DFT results

1. scheelite strontium tungsten oxide: HSE06+D3 computed least direct gap 6.17 eV
2. YBCO-124 (Ba2YCu4O8): r2SCAN+D3 lattice constant a 3.847 Å, lattice constant b 26.929 Å, lattice constant c 3.840 Å; vs lab value: a = 3.868, b = 27.15, c = 3.834 Å (11 K, diffraction, on the paper's own axes)
3. zinc-blende AlAs (space group F-43m): optB86b-vdW elastic constant C33 107 GPa, elastic constant C44 53.2 GPa, elastic constant C66 53.2 GPa; vs lab value: C44 = 57.2 GPa (zinc blende, 300 K)
4. apatite pentacalcium fluoride triphosphate: DFT-r2SCAN volume 12.4 Å³ per atom; vs lab value: volume = 12.47 Å³/atom (diffraction)
5. phenacite-type germanium(IV) nitride: vdW-DF2 formation energy 0.16 eV per atom; vs lab value: Ge3N4 (phase not stated): formation enthalpy = -63 kJ/mol
6. KV₄O₁₀ (space group Cmcm): r2SCAN+U, harmonic (remark: without LO-TO splitting) highest zone-center phonon 1079 cm⁻¹
7. SrGeO₃ (strontium metagermanate) (space group Pm-3m): r2SCANh formation energy -2.45 eV per atom
8. matlockite-type lead bromofluoride: optB86b-vdW volume 22.2 Å³ per atom; vs lab value: volume = 22.10 Å³/atom (diffraction)